Simulation summary

HSE06 gives zinc-blende GeSi a calculated energy band gap of 1.12 eV. As measured, Si0.5Ge0.5 (alloy, amorphous) has an optical gap of 1.45 eV (film, hydrogenated a-Si,Ge:H, about 50 at.% Ge, glow discharge, Tauc plot).

GW (G0W0 from PBE) predicts that AlNbO$_4$ (P$\bar{4}$m2, no. 115) has a calculated energy band gap of 3.63 eV.

LDA gives cubic GaMn$_3$ (Fm$\bar{3}$m, no. 225) (+4.5% strain applied along the [110] axis) a calculated energy band gap of 0.00 eV. Experiment gives unstrained GaMn3 (tetragonal DO22, I4/mmm) a band gap of 0 eV (a metal, no gap).

HSE06@PBE gives a 2D form of Hf$_3$S$_4$Se$_2$ (strained -1.5% along both in-plane axes) a calculated energy band gap of 1.62 eV.

PBE0@PBE gives K2NbSbO6 (Fm-3m) a calculated energy band gap of 4.58 eV.

LDA gives GePbSSe (Pmn2$_1$, no. 31) a calculated energy band gap of 0.32 eV.

PBEsol gives AlLi$_2$NiO$_4$ (C2/m, no. 12) (+3% biaxial (001) strain at constant perpendicular cell length) a calculated energy band gap of 0.00 eV.

PBE0@PBE gives MgCdZn2O4 (P3m1) (-3% uniaxial strain along [1-100]) a calculated energy band gap of 2.63 eV.

PBE gives tetragonal GeBiSbTe4 (I-4m2, no. 119) a calculated energy band gap of 0.00 eV. Experimentally, GeBiSbTe4 (trigonal, R-3m) has a band gap of 0.2 eV.

PBE predicts that MgO$_3$Zn$_2$ (Cm, no. 8) (-2% equibiaxial strain in (001)) has a calculated energy band gap of 1.38 eV. Experiment gives MgO3Zn2 (alloy, P63mc) a band gap of 3.99 eV (film, optical transmission).

AM05 gives NaCl-type BrTl (in the unit cell of TlCl) a calculated energy band gap of 1.69 eV. In the lab, unstrained BrTl (Pm-3m) shows a band gap of 2.68 eV.

LDA predicts that AlAuRhRu (Pmmm, no. 47) (at 9 GPa) has a calculated energy band gap of 0.00 eV.

r²SCAN gives BrGa$_2$Sb (R$\bar{3}$m, no. 166) a calculated energy band gap of 0.00 eV.

GW (G0W0 from PBE) predicts that AlAsGa$_2$P$_2$ (P3m1, no. 156) has a calculated energy band gap of 2.07 eV.

rSCAN predicts that AlGa$_2$InO$_6$ (R3, no. 146) (-1.5% biaxial (0001) strain at constant perpendicular cell length) has a calculated energy band gap of 3.33 eV.

HSE06@PBE predicts that HgS$_2$Se$_2$Zn$_3$ (Cm, no. 8) (+1.5% strain applied along the [100] axis) has a calculated energy band gap of 1.33 eV.

PBEsol predicts that Ge$_2$S$_2$Sc$_2$Te$_3$ (Cm, no. 8) (at 6 GPa) has a calculated energy band gap of 0.21 eV.

HSE06 gives tetragonal O$_3$PbTi (+1% equibiaxial strain in (110)) a calculated energy band gap of 2.93 eV.

HSE06@PBE gives Ge$_2$PbS$_5$Si (Cm, no. 8) a calculated energy band gap of 1.20 eV.

HSE03 gives SnGeS2 (R-3m) (remark: doubtful: the step to a band edge, which was taken from another method's bands, may not hold here) a calculated energy band gap of 0.00 eV.

HSE06 gives Ba$_2$O$_6$SnTi (Fm$\bar{3}$m, no. 225) a calculated energy band gap of 4.14 eV.

PBE+D3(BJ) predicts that Ge$_3$P$_4$ (P6$_3$/m, no. 176) has a calculated energy band gap of 0.00 eV.

mBJ predicts that lithium nitrate (R-3c, No. 167) (+1.5% uniaxial strain along [11-20]) has a calculated energy band gap of 5.03 eV.

PBEsol predicts that Hf2TiO6 (Immm) (on the lattice of Hf2ZrO6) has a calculated energy band gap of 1.52 eV.